Na2ClBr (R-3m) by PET-OMAD-S (machine-learned potential) → enthalpy of formation -1.74 eV atom⁻¹
rutile GeO2 (P42/mnm) by r2SCAN → enthalpy of formation -1.86 eV atom⁻¹ [experimental value: formation enthalpy = -580 kJ/mol (α, tetragonal)]
BiSbSTe2 (R3m), sheet, 1 layer by PBE+D3(BJ) → enthalpy of formation -0.12 eV atom⁻¹
WTl2Cl6 (Fm-3m, No. 225) by PBE → enthalpy of formation -0.93 eV atom⁻¹
Sn2GeSi (Cm) by PBEsol → enthalpy of formation 0.15 eV atom⁻¹
V2RhCoGe2 (Pmn21) by PBE (remark: doubtful: it includes the strain energy of another functional's geometry) → enthalpy of formation -0.26 eV atom⁻¹
InHfC2 (P2/m, No. 10) by MS2 (remark: doubtful: it includes the strain energy of another functional's geometry) → enthalpy of formation 0.38 eV atom⁻¹
MoPt2-type Pt2V (Immm, No. 71) by r2SCAN (remark: doubtful: it includes the strain energy of another functional's geometry) → enthalpy of formation -0.59 eV atom⁻¹ [experimental value: formation enthalpy = -111.6 kJ/mol (direct synthesis calorimetry at 1473 K)]
Ga2InAsSb2 (P3m1, No. 156) by PBE → enthalpy of formation -0.15 eV atom⁻¹
Al8AsP3Sb4 (I-4m2) by r2SCAN+D3(BJ) → enthalpy of formation -0.39 eV atom⁻¹
tetragonal SiS2 (I-42d) by PET-OMat-S+D3(BJ) (machine-learned potential) → enthalpy of formation -0.75 eV atom⁻¹ [experimental value: SiS2 (Ibam): formation enthalpy = -250 kJ/mol (298 K, thermochemical tables)]
SnSeS (Imma, No. 74) by PET-OMAD-S (machine-learned potential) → enthalpy of formation -0.39 eV atom⁻¹
Co4HfZrSi2Ge2 (Amm2) by MACE-MPA-0 (machine-learned potential) → enthalpy of formation -0.62 eV atom⁻¹
AgCs2SbCl6 double perovskite (Fm-3m, No. 225) by r2SCAN → enthalpy of formation -1.51 eV atom⁻¹
ReMo2S5Se (Cm, No. 8), sheet, 1-layer by LDA → enthalpy of formation -0.81 eV atom⁻¹
NaBiS2 (I41/amd) by PBE → enthalpy of formation -0.72 eV atom⁻¹